First-principles data

KLi4NbO5 (space group P-1), W substituting for Nb, 1 in 4 | PBEsol | unit cell dimension a 5.756 Å | b-axis lattice constant 5.872 Å | c-axis lattice parameter 8.155 Å | average bond length at the dopant site (5 nearest neighbors) 1.960 Å | relative change in volume per atom -0.282 %
MgGeO3 (space group C2/m) | SevenNet-0 (machine-learned potential) | V/N 11 Å3/atom; vs observed: MgGeO3 (C2/c): volume = 10.88 Å³/atom (293 K, diffraction)
TiSiC2 (space group P3m1), (11-20) surface, 8.1 Å film | HSE06 | calculated smallest direct gap 1.899 eV
InAlPSb(11-20) surface (space group R3m), 4.3 Å film | r2SCAN | mean NN distance 2.434 Å | separation of the film's two opposite outermost atomic planes 2.897 Å | minimum atomic pair distance r_min 2.314 Å
GeO2, (001) film, about 11 Å thick, with S for the outermost O | PBE | mean NN distance 1.797 Å | distance between the outermost atomic planes 11.87 Å | separation between a replacement atom and the closest atom in the rest of the thin film 2.024 Å
HfTiO4 (space group I-4m2) | PBE (remark: doubtful: it includes the strain energy of another functional's geometry) | formation enthalpy -3.2 eV per atom; vs observed: HfTiO4 (orthorhombic alpha-PbO2 type, disordered, Pbcn): formation enthalpy = -2034 kJ/mol (powder, 298 K, oxide-melt solution calorimetry with tabulated oxide enthalpies)
GeCrTe3, sheet | PBE | VBM depth below vacuum 4.8 eV
Ti2NbN3(100) surface (space group C2/m), 19.4 Å film | PBE | workfunction 3.0 eV
TaNbN (space group P31m), neutral nitrogen-site vacancy (site 2 of 2), 27-atom cell, from the pure elements | MACE-MPA-0 (machine-learned potential) | defect formation enthalpy ΔHf 3.2 eV
YInSi2O7 (space group C2) | PBEsol | aggregate shear-wave velocity VS 3.615 km/s | Debye characteristic temperature from elastic data 520.0 K
Zn2SnGeO6 (space group C2/m) | SevenNet-0+D3(BJ) (machine-learned potential) | Debye characteristic temperature from elastic data 473.9 K
α-MgH2 (space group P42/mnm) | HSE06 | calculated smallest direct gap 5.783 eV
CuCrS2 (space group R3m), nickel replacing copper, 1 in 7 | PBEsol | substitution energy 0.0 eV
CdCl2-type MnCl2, atomically thin sheet, 3 layers | rev-vdW-DF2 (remark: not the ground state) | mean NN distance 2.531 Å | distance between the outermost atomic planes 14.48 Å | average layer-to-layer distance 5.843 Å
Nb3B2 (space group P4/mbm), tungsten replacing niobium (6-fold site), 1 in 18 | r2SCAN | density of states within about 0.4 eV of the Fermi energy 0.281 states/eV per atom
InGaAlAs3 (space group P3m1), Si substituting for Al, 11.1% Si | PBEsol | unit cell dimension a 4.119 Å | c-axis lattice parameter 10.06 Å | average bond length at the dopant site (4 nearest neighbors) 2.445 Å | relative change in volume per atom 0.353 %